Simulation summary

[GFN1-xTB (tight binding)] ordered Zr0.25Ti1.75N [Amm2, No. 38]: V/N = 12.4 Å³ per atom
[DFT-PBEsol] NaCrO2 (sodium chromite) [C2/m, No. 12], -4.5% (001) biaxial strain, out-of-plane dimension fixed: magnetic moment per atom = 0.00 μB/atom
[DFT-PBEsol] MgNb2 [P63/mmc, No. 194]: cell parameter a = 4.716 Å, c = 5.550 Å, calculated density = 6.529 g/cm³, ⟨dNN⟩ = 2.740 Å
[DFT-PBEsol] FePd (iron palladium) [P63/mmc, No. 194], under biaxial strain of -2% in the (0001) plane (remark: doubtful): strain energy = 13.18 meV per atom
[DFT-PBE] Ho2Mn15Ir2 [R-3m]: E_form = -0.05 eV atom⁻¹
[DFT (LDA)] GeSSe [P3m1, No. 156]: elastic stiffness constant C44 = 12.01 GPa
[DFT-PBEsol] Hf2ZrCr2N5 [R3m, No. 160], under biaxial strain of +1.5% in the (0001) plane: DOS within ~0.2 eV of EF = 0.316 states/eV per atom, spin polarization near the Fermi level = -10.56 %, largest single-site spin moment (m_max) = 2.384 Bohr magnetons, strain energy = 7.050 meV per atom, average in-plane normal stress (+ tensile, − compressive) = 7.377 GPa
[DFT-PBEsol] Sb2O3 (antimony trioxide) [Pccn, No. 56], under biaxial strain of -0.5% in the (010) plane: average electron effective mass = 0.51 m₀
[DFT-PBEsol] MgBeZn2S4 [R3m, No. 160]: hole effective mass (harmonic mean over directions) = 0.518 m₀, arithmetic mean of the Voigt and Reuss shear moduli = 30.35 GPa, Hill-averaged Young's modulus = 80.26 GPa, elastic stiffness constant C11 = 121.0 GPa, elastic stiffness constant C12 = 52.63 GPa
[DFT-PBEsol] WO3 [P-421m], +1.5% uniaxial strain along [110] (remark: without LO-TO splitting): highest Γ-point phonon frequency = 1030 cm⁻¹
[DFT-r2SCAN] 36R-ZnS [R3m]: E_form = -0.98 eV atom⁻¹; vs experiment: ZnS (phase not stated): formation enthalpy -48.5 kcal/mol (298 K)
[DFT-PBEsol] Pd2NiZn [Pmm2, No. 25]: DOS within ~0.2 eV of EF = 0.960 states/eV per atom, average vF = 2.656 10⁵ m/s, spin polarization near the Fermi level = -37.11 %, largest single-site spin moment (m_max) = 0.335 Bohr magnetons
[DFT (LDA)] ordered Zn0.5Hg0.5I2 [P-4m2, No. 115], under uniaxial strain of -2.4% in the [100] direction, other dimensions fixed: strain energy = 2.853 meV per atom, σ (uniaxial, tension positive) = -1.104 GPa
[WC] Ga5N2Sb2As [C2] (remark: doubtful): DOS within ~0.2 eV of EF = 0.009 states/eV per atom
[DFT-PBE] SnSi3C2Ge2 [Pmm2], -1.5% uniaxial strain along [010]: V/N = 17.1 Å³ per atom
[PET-OMat-S (machine-learned potential)] AuCu5Sn6 [P-3m1, No. 164]: V/N = 20.1 Å³ per atom
[DFT-PBEsol] NaLi7O4 [Cm], -0.5% biaxial strain in the (010) plane: cell parameter a = 11.29 Å, unit cell dimension b = 3.308 Å, c = 5.768 Å, calculated density = 2.125 g/cm³, ⟨dNN⟩ = 1.942 Å, shortest O nearest-neighbour distance = 1.870 Å
[DFT-PBEsol] ZrVSe4 [Pc, No. 7], under biaxial strain of -3.6% in the (001) plane: cell parameter a = 6.010 Å, unit cell dimension b = 6.093 Å, c = 6.760 Å, calculated density = 6.226 g/cm³, ⟨dNN⟩ = 2.492 Å, shortest Se nearest-neighbour distance = 2.376 Å
[r²SCAN+D3(BJ)] WMo3S6Se2 [Pmm2, No. 25]: cell parameter a = 3.201 Å, unit cell dimension b = 12.55 Å, c = 5.542 Å, calculated density = 6.131 g/cm³, ⟨dNN⟩ = 2.419 Å, shortest Mo nearest-neighbour distance = 2.391 Å
[DFT-r2SCAN] ReTeSe, sheet: DOS within ~0.2 eV of EF = 0.763 states/eV per atom, average in-plane Young's modulus Y2D = 88.30 N/m
[MEAM (force field)] fcc cobalt: arithmetic mean of the Voigt and Reuss shear moduli = 88.49 GPa, Hill-averaged Young's modulus = 230.6 GPa, elastic stiffness constant C11 = 279.9 GPa, elastic stiffness constant C12 = 152.3 GPa, elastic stiffness constant C44 = 110.2 GPa; vs experiment: Young's modulus 199.7 GPa (β (fcc), 298 K), C11 225 GPa (298 K), C12 160 GPa (298 K), C44 92 GPa (298 K); Co (P63/mmc): shear modulus 77.47 GPa (polycrystal, averaged literature data, extrapolated to 0 K with empirical linear temperature law)
[DFT-HSE06] Cs2KLiCl4 [P4mm, No. 99]: computed E_gap = 5.17 eV
[SevenNet-0 (machine-learned potential)] RbKAl2Cl8 [Cmmm]: wavenumber of the lowest-lying optical phonon at the Brillouin zone centre (negative if imaginary) = -48.13 cm⁻¹
[r²SCAN+rVV10] NbMo3Te8 [Pm]: DOS within ~0.4 eV of EF = 0.306 states/eV per atom
[PET-OMat-S (machine-learned potential)] HfMn3Fe3Ge6 [P2, No. 3], -1% [100] uniaxial strain: strain energy = 1.012 meV per atom, σ (uniaxial, tension positive) = -2.288 GPa
[DFT (LDA)] IrBiS [Pmn21, No. 31]: calculated density = 12.05 g/cm³, ⟨dNN⟩ = 2.464 Å, cell parameter a = 3.897 Å, unit cell dimension b = 5.011 Å, c = 6.114 Å, mean distance between the bismuth site and the 4 closest atoms = 2.648 Å; vs experiment: IrBiS (pyrite type, P213): density 12.41 g/cm³ (298 K, ordered, X-ray density)
[revTPSS] rock-salt ScN [Fm-3m]: arithmetic mean of the Voigt and Reuss shear moduli = 165.6 GPa, Hill-averaged Young's modulus = 392.3 GPa, elastic stiffness constant C11 = 426.4 GPa, elastic stiffness constant C12 = 97.97 GPa, elastic stiffness constant C44 = 166.5 GPa, polycrystalline Poisson's ratio ν (Hill average) = 0.185
[PET-MAD-S 1.6 (machine-learned potential)] B20 CoGe [P213]: V/N = 11.9 Å³ per atom
[r²SCAN+rVV10] rock-salt TiN [Fm-3m]: V/N = 9.5 Å³ per atom; vs experiment: volume 9.49 Å³/atom (diffraction)
[DFT-PBEsol] ordered InP0.5As0.5 [P-4m2, No. 115], 2 GPa: computed minimum direct energy gap = 0.246 eV
[PET-OMat-S+D3(BJ) (machine-learned potential)] HfTi2VO8 [Pm, No. 6], +0.8% [100] uniaxial strain: V/N = 11.0 Å³ per atom
[DFT-PBEsol] NaCuRe2O8 [I-4, No. 82]: calculated density = 5.561 g/cm³, ⟨dNN⟩ = 1.800 Å, cell parameter a = 6.285 Å, c = 8.874 Å, mean distance between the copper site and the 8 closest atoms = 2.900 Å